First-principles data

CuMn5O8 [I-4m2] / PBE+U / largest local magnetic moment (spin contribution): 4.550 μB
trigonal MoTiZrN₃ [P3m1, #156] / rSCAN (remark: doubtful: it includes the strain energy of another functional's geometry) / enthalpy of formation: -1.36 eV/atom
orthorhombic ordered Sn₂.₂₅Si₀.₇₅O₄ [C222, #21], -1.5% isotropic strain within the (001) plane / DFT-PBEsol / cell volume per atom: 13.9 Å³ per atom
SrZrO3 [Cmcm] / DFT-PBEsol / lattice parameter a: 8.140 Å / b: 8.238 Å / lattice constant c: 8.204 Å / ρ: 5.477 g/cm³ / mean NN distance: 2.186 Å; vs experiment: SrZrO3 (Pnma): density 5.48 g/cm³
tetragonal Mn₂As [P4/nmm, #129] / DFT-r2SCAN / computed electronic band gap: 0.00 eV
monoclinic ordered Ge₁.₅Si₁.₅N₄ [Pm, #6], -2% isotropic strain within the (010) plane / DFT-PBEsol / directionally averaged hole effective mass (harmonic mean): 1.118 m_0 / direction-averaged in-plane stress σ_ip (positive for tension): -9.972 GPa
monoclinic Ga₃P₂N [Cc, #9] / PET-OMat-S (machine-learned potential) / cell volume per atom: 17.3 Å³ per atom
trigonal ordered Ge₀.₇₅Sn₀.₂₅ [P3m1, #156] / DFT-PBEsol / min. optical phonon freq. at Γ (imag. as negative): 40.69 cm^-1
hexagonal GaTi₆Sb [P6̄m2, #187] / DFT-r2SCAN / D(E) averaged from about 0.2 eV below to about 0.2 eV above E_F: 0.938 states/eV per atom
cubic BiO₂ / PET-MAD-S 1.6 (machine-learned potential) / cell volume per atom: 13.6 Å³ per atom; vs experiment: BiO2 (P21/m): volume 23.80 Å³/atom (298 K, diffraction)
rhombohedral SnZn₂SiO₆ [R3, #146], +3% biaxial strain parallel to (112̄0), zero out-of-plane strain / DFT-r2SCAN / computed smallest valence-to-conduction band gap at the same k-point: 2.192 eV
hexagonal Sn₂CuAu [P6̄m2, #187], -2% uniaxial deformation along [11̄00] / DFT-PBEsol / cell volume per atom: 20.2 Å³ per atom